Computed values

When BaSrCdLaTe4 (space group P2/m, No. 10) is calculated with PBEsol, the V/N is 35 Å3/atom.

We ran rVV10 on C10H6Cl2N2O4 (space group P-1, No. 2) (under biaxial strain of +1% in the (001) plane) and found that its V/N is 12 Å3/atom. In the lab, unstrained C10H6Cl2N2O4 (P-1) shows a volume of 12.06 Å³/atom (200 K, diffraction).

When GeMnSe4 (space group C2/m, No. 12) is calculated with r²SCAN+rVV10, the V/N is 22 Å3/atom.

When ZrSnO4 (space group Pmm2, No. 25) is calculated with r2SCAN, the V/N is 13 Å3/atom.

When Ti2ZrRuN4 (space group P-6m2, No. 187) is calculated with r²SCAN+SOC, the V/N is 10 Å3/atom.

When zirconium silicate (ZrSiO4) (space group Cmmm, No. 65) is calculated with r2SCAN, the V/N is 10 Å3/atom. In the lab, ZrSiO4 (I41/amd) shows a volume of 10.95 Å³/atom (diffraction).

We ran r²SCAN+D3(BJ)-ATM on HfTi3O8 (space group Immm, No. 71) and found that its V/N is 11 Å3/atom.

We ran SevenNet-l3i5 (machine-learned potential) on SrAg2BiF8 (space group P-1) and found that its V/N is 16 Å3/atom.

When Rb2NiBr5 (space group I4mm, No. 107) is calculated with PBE0-1/3, the V/N is 35 Å3/atom.

We ran PET-OMAD-S+D3(BJ) (machine-learned potential) on C2H5N3O3 (space group Cc) (at 1 GPa) and found that its V/N is 8 Å3/atom. Measurements on C2H5N3O3 (Cc) at ambient pressure find a volume of 8.42 Å³/atom (77 K, diffraction).

We ran r²SCAN+rVV10 on MnNiSeS (space group Pmm2) (+2% uniaxial strain along [010]) and found that its V/N is 17 Å3/atom.

We ran r²SCAN+rVV10 on Bi3GaS3Te3 (space group Pm, No. 6) (under biaxial strain of -1.2% in the (001) plane) and found that its V/N is 30 Å3/atom.

When FePtPdCu (space group F-43m) is calculated with EAM (force field), the V/N is 13 Å3/atom.

When Pb4CdTe5 (space group C2/m, No. 12) (pressurized to 1.5 GPa) is calculated with HSE06, the V/N is 32 Å3/atom.

When antifluorite lithium sulfide (space group Fm-3m, No. 225) is calculated with PBEsol, the V/N is 15 Å3/atom. When it is measured, the volume is 15.62 Å³/atom (diffraction).

When InAl4AsPSb3 (space group P1, No. 1) (P1 configuration, 80% heteroatomic pairs) is calculated with PET-OMAD-S+D3(BJ) (machine-learned potential), the V/N is 26 Å3/atom.

We ran PBEsol on AgAu5In4Sb4 (space group P-1) (+1% biaxial strain in the (100) plane) and found that its V/N is 24 Å3/atom.

We ran optB86b-vdW on B3 magnesium telluride and found that its V/N is 34 Å3/atom. As measured, MgTe (P63mc) has a volume of 32.42 Å³/atom (diffraction).

When CaInSn4 (space group Immm, No. 71) is calculated with r2SCAN, the V/N is 28 Å3/atom.

When TiMo5Al2 (space group P-4m2, No. 115) is calculated with AM05, the V/N is 15 Å3/atom.

When AgInGa5 (space group P4/mmm, No. 123) (under biaxial strain of -2.4% in the (110) plane) is calculated with r2SCAN, the V/N is 20 Å3/atom.

When NbCo2NiSi5 (space group P3m1, No. 156) is calculated with r2SCAN, the V/N is 13 Å3/atom.

We ran PBEsol on Zn4Hg3Se3Te4 (space group R3m, No. 160) (under biaxial strain of +2% in the (0001) plane) and found that its V/N is 29 Å3/atom.

When platinum(II) sulfide (PtS) (space group P63mc, No. 186) is calculated with PET-OMat-S (machine-learned potential), the V/N is 19 Å3/atom. Experiment gives PtS (P42/mmc) a volume of 18.36 Å³/atom (diffraction).